Computed values

Crystal	Space group	System	observed	Theory	Remark	Result
YAl3N4	Cmmm, no. 65	ε_biax = +3% in the (001) plane	-	PBE0@PBE	-	calculated bandgap energy 3.66 eV
ReSbBr	P-6m2, no. 187	-	-	optB88-vdW	-	DOS near EF (about ±0.2 eV) 1.013 states/eV per atom; DOS spin polarization near EF 17.96 %; maximum site-projected spin moment 0.803 Bohr magnetons
WMoCo6	P-6m2, no. 187	-	-	PET-OMat-S (machine-learned potential)	-	Hill shear modulus 131.6 GPa; Hill-averaged Young's modulus 334.1 GPa; C11 432.3 GPa; C12 166.0 GPa; C13 129.5 GPa; C33 460.6 GPa
KCaZrBiO6	F-43m	on the lattice of KCaZrNbO6	-	DFT (PBEsol)	-	calculated Eg^dir 2.295 eV
BiScO3	R3c	-0.5% biaxial strain in the (0001) plane	-	HSE06 hybrid DFT	-	calculated bandgap energy 4.21 eV
BaSrHf2O6	Fm-3m, no. 225	-	-	DFT (PBE)	-	volume per atom 14.6 A^3/atom
tetragonal silicon disulfide	I-42d, no. 122	-	SiS2 (Ibam): formation enthalpy -250 kJ/mol, or -0.88 eV/atom (298 K, thermochemical tables)	r2SCAN+D3(BJ)	-	E_f -0.81 eV atom⁻¹
CsPbHBr2	P4/mmm, no. 123	-	-	PBE+D3	-	calculated Eg^dir 0.257 eV
KNaMg2As2	P4mm, no. 99	-	-	DFT (PBEsol)	-	a 4.455 Å; cell parameter along the c axis 7.462 Å; density ρ 2.921 g/cm3; nearest-neighbor distance averaged over all atoms 2.886 Å; min. Mg–1NN distance 2.697 Å; distance from Mg to its farthest first-shell neighbor 2.699 Å
HfZrSe2Te2	P2/m, no. 10	-1.2% [001] uniaxial strain	-	DFT-LDA	-	DOS near EF (about ±0.2 eV) 0.161 states/eV per atom
GeS2	Ibam	+1.2% biaxial strain in the (001) plane	-	r2SCAN+D3(BJ)	-	distance from Ge to its farthest first-shell neighbor 2.227 Å; strain component in the direction normal to (001) -0.029 %
VGe3	Pm-3n, no. 223	-	-	DFT (PBE)	doubtful	DOS spin polarization near EF -36.80 %
NiAs-type titanium monosulfide	-	-	-	DFT (PBE)	-	lowest Γ-point phonon frequency excluding acoustic modes (imaginary reported as negative) 240.7 cm^-1
Ga2Al2PSb3	Pm, no. 6	ε_biax = +0.75% in the (001) plane	-	MACE-MPA-0+D3(BJ) (machine-learned potential)	without LO-TO splitting	maximum zone-center phonon frequency (no LO-TO splitting) 401 cm^-1
SnGeS3Se	P1, no. 1	ε_biax = +3% in the (001) plane	-	r2SCAN meta-GGA	-	elastic strain energy 1.844 meV per atom; average in-plane stress (tensile positive) 0.365 GPa
PbCaSn2O6	P4/mmm, no. 123	at p = 8 GPa	-	DFT (PBEsol)	-	a 3.986 Å; cell parameter along the c axis 7.974 Å; density ρ 7.613 g/cm3; nearest-neighbor distance averaged over all atoms 2.150 Å; avg. NN distance at the Sn site (6 neighbors) 1.994 Å